* Sn2PbK2Se4 (C2/m), Ge substitutional on Sn, 1 out of 12: r2SCAN substitutional energy 0.4 eV
* CuAu-type copper indium sulfide, Hf substitutional on In, 1 out of 8: r2SCAN cell parameter a 3.966 Å, cell length c 5.423 Å, ⟨dNN⟩ (dopant site, 4-fold coordination) 2.423 Å, per-atom volume change ΔV/V0 0.508 %
* SnRbCl2I (P-1): MACE-MPA-0 (machine-learned potential) lowest optical-branch frequency at the BZ center (negative for an imaginary mode) 22.14 cm^-1
* tetragonal SrTiO3 (I4/mcm), Pb substituting for Sr, 1 in 8: SCAN0 calculated largest eigenvalue gap in the neighborhood of the Fermi level 4.449 eV, calculated E_LUMO − E_HOMO 4.449 eV [expt.: undoped SrTiO3 (perovskite, I4/mcm): band gap 3.22 eV (single crystal, 8 K, photoluminescence)]
* MnCaCl6 (C2): HISS calculated largest eigenvalue gap in the neighborhood of the Fermi level 2.297 eV, calculated E_LUMO − E_HOMO 2.297 eV, maximum site-projected spin moment 3.369 μ_B
* La2IrGe3 (P6/mmm), Ba substituting for La (next to 12 Ge), 1 in 8: r2SCAN near-Fermi-level density of states (DOS, window half-width ≈ 0.4 eV) 0.426 states/eV per atom
* InBPSb (P3m1): PET-OMAD-S (machine-learned potential) Voigt–Reuss–Hill shear modulus 42.47 GPa, Hill-averaged Young's modulus 106.9 GPa, elastic constant C11 132.1 GPa, elastic constant C12 41.18 GPa, elastic constant C13 34.07 GPa, elastic constant C33 186.5 GPa
* copper(II) tetracyanoborate (C2/m): r²SCAN+D3(BJ) mean spacing of neighbouring layers 5.900 Å
* RhPCl2 (P3m1), atomically thin sheet, 3-layer: HSE06+D3 energy of cleavage 0.2 J/m²
* NbTa4Ti2 (P-1), neutral Ta-on-Ti antisite, 35-atom simulation cell: HSE06 near-Fermi-level density of states (DOS, window half-width ≈ 0.4 eV) 1.036 states/eV per atom
* Cd2Cu4Si2Te3Se5 (Cm): PBEsol atomic volume 24 Å3/atom
* ZnAu2Ni (P4mm), (110) facet, 4.0 Å thick layer: r2SCAN surface energy per unit area 1.2 J/m²
* Ga3InAs2P2 (Pmm2): SCAN calculated bandgap energy 0.9 eV
* CuAgYLa, thin (110)-oriented layer, about 8 Å thick, with gold in place of the outermost silver: MS1 WF 3.0 eV
* hexagonal tantalum disilicide, Li substitutional on Si, 16.7% Li doping: MGGAC near-Fermi-level density of states (DOS, window half-width ≈ 0.4 eV) 0.435 states/eV per atom
* Ca2MgSbBi (Cmc21), (010) facet, 8.7 Å thick layer: N12-SX electron affinity (EA) 2.3 eV
* HgCdMg2Te2Se2 (P1): PBEsol+D3 (remark: doubtful: it includes the strain energy of another functional's geometry) formation energy -0.6 eV per atom
* Ta6Hf2Si3Ge (C2): r²SCAN-L (remark: doubtful: it includes the strain energy of another functional's geometry) formation energy -0.5 eV per atom
* PtIn2 (Fm-3m), Na substituting for In, 1 in 16: vdW-DF3-opt2 near-Fermi-level density of states (DOS, window half-width ≈ 0.4 eV) 0.385 states/eV per atom
* AgAuK2O4 (Pm), Cu substitutional on Ag, 1 out of 4: rMS-RPBEl (remark: doubtful: it includes the strain energy of another functional's geometry) substitutional energy -1.1 eV
* Cu5Au (Cmmm), (100) facet, 9.2 Å thick layer: PBEsol surface energy per unit area 1.7 J/m²
* Cd6S4SeTe (P1), Zn substitutional on Cd (next to 3 S and 1 Se), 1 out of 24: PBEsol substitutional energy -0.1 eV
* ZrMg3 (P4/mmm), neutral Mg self-interstitial, 32-atom supercell, Zr-rich conditions: r²SCAN-L (remark: doubtful: it includes the strain energy of another functional's geometry) E_form 2.3 eV
* Ni3PdB2 (Fmm2), (110) facet, 5.6 Å thick layer: PBEsol (remark: doubtful: the cells may differ in a second way, such as a distortion that only some of them made, so their differences needn't come from the stated change) surface energy per unit area 2.3 J/m²
* CuSr2Ba (R3m), K substitutional on Sr (site 2 of 2), 1 out of 14: mBEEF (remark: doubtful: it includes the strain energy of another functional's geometry) substitutional energy 0.7 eV
* Sn4Si4C3Ge5 (P1), As substituting for Ge (site 1 of 5), 1 in 10: HSE06 substitutional energy -0.1 eV
* Sn3Pd4ScBa2 (P-4m2), neutral missing Pd atom (site 3 of 3), 30-atom cell, μi = μi(pure element): PBEsol E_form 1.9 eV
* silver dicyanamide (Pnma), Mg substitutional on Ag, 1 out of 8: optB88-vdW (remark: doubtful: it includes the strain energy of another functional's geometry) substitutional energy -1.7 eV
* CsKZn2As2 (P-3m1), (11-20) surface, 4.2 Å film: HSE06 electron affinity (EA) 1.4 eV
* Ga8Co4Mg4CaSr2Ba (I4/mmm): MACE-MPA-0 (machine-learned potential) atomic volume 21 Å3/atom
* pilsenite (Bi4Te3), Be substitutional on Bi (3-fold site), 1 out of 16: r2SCAN cell parameter a 4.429 Å, cell length c 43.60 Å, ⟨dNN⟩ (dopant site, 3-fold coordination) 2.541 Å, per-atom volume change ΔV/V0 -1.880 %
* ordered In0.625Ga0.375Se (Pm), neutral missing Ga atom (site 1 of 3), 32-atom simulation cell: r²SCAN+D3(BJ)-ATM maximum site-projected spin moment 0.106 μ_B